DFT results

Within DFT (PBEsol), a neutral Rh-on-Cu antisite (next to 8 Cu, 2 Pd and 2 Rh) in RhPdCu6 in P4/mmm (32-atom cell) is found to have an electronic density of states near the Fermi level (within about 0.4 eV) of 0.747 states/eV per atom.

Within DFT-LDA, a sheet of MgZnBi in C2/m (3 layers) is found to have an electronic density of states near the Fermi level (within about 0.2 eV) of 0.264 states/eV per atom.

P substituting for Mg in post-perovskite MgGeO3 in Cmcm (1 in 6) was studied in HSE06 hybrid DFT (remark: doubtful), where its computed widest gap in the density of states around EF equals 1.223 eV. When undoped MgGeO3 (Pbca) is measured, the optical gap is 5.68 eV (polycrystal, 295 K, diffuse reflectance).

a (110)-oriented Mn2FeGa surface in F-43m, #216 (4.0 Å slab) was studied in DFT (PBEsol), where its magnetic moment equals 1.98 μ_B/atom.

Within PBEsol+D3, Sb incorporated on the Zn sublattice in Cu2ZnSiSe4 in Pmn2_1, #31 (1/4 substitution) is found to have a total spin moment ms of the cell of 0.976 μ_B and a largest local spin magnetic moment μ_spin of 0.221 μ_B.

A neutral Sn vacancy in Ba3PbSn2O9 in P-3m1 (30-atom cell, from the pure elements) was studied in DFT (PBEsol), where its E_f equals 11.18 eV.

Within r2SCAN meta-GGA, Bi incorporated on the Sn sublattice in TiSn3S7Se in R3m, #160 (1/6 substitution) is found to have a ΔE_sub of 1.11 eV.

Within MGGAC, the (110) surface of TiAuAl in I4mm (6.2 Å film) is found to have a work function Φ of 4.40 eV.